First-principles data

When CoV (P63/mmc, no. 194) is calculated with PBEsol, the average volume per atom is 11.5 Å3/atom.
We ran HSE06+D3(BJ) on Te (C2, no. 5) and found that its average volume per atom is 31.4 Å3/atom. Measurements on Te (P3121) find a volume of 34.00 Å³/atom (diffraction).
We ran r2SCAN on TaNb7Ru (Imm2, no. 44) and found that its average volume per atom is 17.4 Å3/atom.
We ran r2SCAN+SOC on SrAu6Si (R-3m) and found that its average volume per atom is 21.3 Å3/atom.
We ran PBEsol on CeSn (P63/mmc, no. 194) and found that its average volume per atom is 31.6 Å3/atom.
We ran HSE06 on NaMg2AlSeS3 (Cm) and found that its average volume per atom is 23.5 Å3/atom.
When Cu4Rh2Ti5Al (I4mm) is calculated with PBEsol, the average volume per atom is 13.9 Å3/atom.
We ran MACE-MPA-0 (machine-learned potential) on Ti12Ir2CuNi (Fm-3, no. 202) and found that its average volume per atom is 15.3 Å3/atom.
When MgHg4Se2S2Te (C2, no. 5) is calculated with r2SCAN, the average volume per atom is 28.5 Å3/atom.
When In3Ga4Ge2 (P-62m, no. 189) is calculated with SevenNet-l3i5 (machine-learned potential), the average volume per atom is 22.0 Å3/atom.
When SrCaSe2S2 (Pnc2, no. 30) is calculated with SevenNet-l3i5 (machine-learned potential), the average volume per atom is 24.5 Å3/atom.
We ran r2SCAN on Y3Rh2In (P4/mmm) and found that its average volume per atom is 22.3 Å3/atom.
When Y2ScIn2 (P4/mbm, no. 127) is calculated with PBEsol, the average volume per atom is 26.4 Å3/atom.
When KNaTlPO4 (I-4, no. 82) is calculated with PBEsol, the average volume per atom is 15.8 Å3/atom.
We ran PBEsol on Co4PdNi (P3m1, no. 156) and found that its average volume per atom is 11.2 Å3/atom.
When Nb6CuP2 (P-62m, no. 189) is calculated with HSE06, the average volume per atom is 15.8 Å3/atom.
When BaCu2P2 (P4/nmm, no. 129) is calculated with PBEsol, the average volume per atom is 17.4 Å3/atom.
When PtPdNi2Si2 (P4mm, no. 99) is calculated with PET-OMat-S (machine-learned potential), the average volume per atom is 12.9 Å3/atom.
We ran PBEsol on TaNbIn (I4mm, no. 107) and found that its average volume per atom is 18.8 Å3/atom.
We ran EAM (force field) on FeCo4 (P-3m1, no. 164) and found that its average volume per atom is 11.2 Å3/atom.
We ran rVV10 on TiPtS3Te (Cm, no. 8) and found that its average volume per atom is 21.5 Å3/atom.
When Ti3MnO8 (Cm, no. 8) is calculated with HSE06, the average volume per atom is 11.5 Å3/atom.
When Pb4ZnSn3Se4Te4 (C2/m, no. 12) is calculated with MACE-MPA-0 (machine-learned potential), the average volume per atom is 31.0 Å3/atom.
When Hf2Si (P-62m) is calculated with r2SCAN, the average volume per atom is 18.9 Å3/atom.
When Ca5Zn4Ge (P4/mmm) is calculated with r2SCAN, the average volume per atom is 24.1 Å3/atom.
When Nb2O5 (Pmmn) is calculated with r2SCAN+rVV10, the average volume per atom is 13.9 Å3/atom. As measured, Nb2O5 (C2/c) has a volume of 11.91 Å³/atom (diffraction).
We ran r2SCAN+rVV10 on GeBi2Se4 (Cm, no. 8) and found that its average volume per atom is 27.3 Å3/atom.
When In2Al6As6BiSb (Cm, no. 8) is calculated with r2SCAN, the average volume per atom is 26.1 Å3/atom.
We ran r2SCAN on Li5ZnCu (C2, no. 5) and found that its average volume per atom is 15.2 Å3/atom.
We ran PBEsol on TiCuGa (P-62m, no. 189) and found that its average volume per atom is 14.2 Å3/atom.
We ran PET-OMat-S (machine-learned potential) on Y2Ge5 (Pmmn, no. 59) and found that its average volume per atom is 21.2 Å3/atom.
When Zr2Co3Al (P63/mmc) is calculated with PET-OMat-S (machine-learned potential), the average volume per atom is 14.4 Å3/atom.